DFT results

Compound & Space group & Functional & Average volume per atom [Å³ per atom] & experimental value \\
\hline
MoNi4V8W3 & I4/mmm & PET-OMat-S (machine-learned potential) & 13.5 & - \\
ScAuAg & I4mm & DFT-r2SCAN & 18.4 & - \\
As2CaCu2 & P-3m1 & DFT-r2SCAN & 19.1 & - \\
HfRh6Sc & P4/mmm & DFT-PBEsol & 14.8 & - \\
As2Se3 & P-3m1 & r2SCAN+D3(BJ) & 23.2 & As2Se3 (P21/c): volume 25.93 Å³/atom (diffraction) \\
Ge3Ni2PdPtSi & Pm & DFT-r2SCAN & 14.5 & - \\
GePt8Si3Zn4 & Cm & DFT-PBEsol & 15.6 & - \\
Co4IrRu2 & Cm & SevenNet-0 (machine-learned potential) & 12.6 & - \\
CoFeGa & I4mm & MACE-MPA-0 (machine-learned potential) & 12.2 & - \\
BiNb2SbSi2 & P4mm & DFT-r2SCAN & 18.9 & - \\
HfPt6Ga & P4/mmm & SevenNet-l3i5 (machine-learned potential) & 15.9 & - \\
PdSmZn & P-62m & BEEF-vdW & 22.2 & - \\
α-cristobalite SiO2 & P41212 & DFT-r2SCAN & 14.4 & volume 14.35 Å³/atom (diffraction) \\
BaO6SnSrTi & F-43m & AM05+U & 13.1 & - \\
Cs4IrO3S & Cm & DFT-r2SCAN & 29.0 & - \\
B4DyW & Pbam & MACE-MPA-0 (machine-learned potential) & 10.5 & - \\
F6Hg2TlW & Immm & PET-MAD-S 1.6 (machine-learned potential) & 22.3 & - \\
Ga2MnRh2Ru & Cm & SevenNet-l3i5 (machine-learned potential) & 13.9 & - \\
GdSbSc & P4/nmm & MACE-MPA-0 (machine-learned potential) & 26.1 & - \\
Hg2Ir3Mo2Ni & I4mm & DFT-PBEsol & 15.3 & - \\
AgAsIn2Se2 & I-4m2 & DFT-r2SCAN & 28.2 & - \\
Fe2Ga2HfIr2Ti & P-4m2 & DFT-PBEsol & 13.8 & - \\
Pb5SSeTe3 & Imm2 & DFT-HSE06 & 31.9 & - \\
BiMg4Pd6Sb & C2/m & DFT-PBEsol & 16.8 & - \\